Simulation summary

Crystal, Space group, Functional, Result, lab value
ZnO, -, MS2, bulk modulus K 153 GPa, "bulk modulus = 139.4 GPa (zincite, polycrystal, 298 K, adiabatic, 99% dense, ultrasonic interferometry)"
α-Zr, -, BLYP, vL 4.54 km/s; transverse speed of sound 2.20 km/s; ΘD 253 K, "longitudinal speed of sound = 4650 m/s (hexagonal, 298 K), transverse speed of sound = 2250 m/s (hexagonal, 298 K), Debye temperature = 290 K (compiled low-temperature limit)"
BaGd2ZnO5, Pnma, BLYP, magnetic moment per atom 0.0 μB per atom, -
marcasite-type OsSb2, -, rVV10, a-axis length 6.074 Å; b 6.844 Å; c 3.299 Å, "a = 5.938, b = 6.696, c = 3.204 Å (298 K, diffraction, on the paper's own axes)"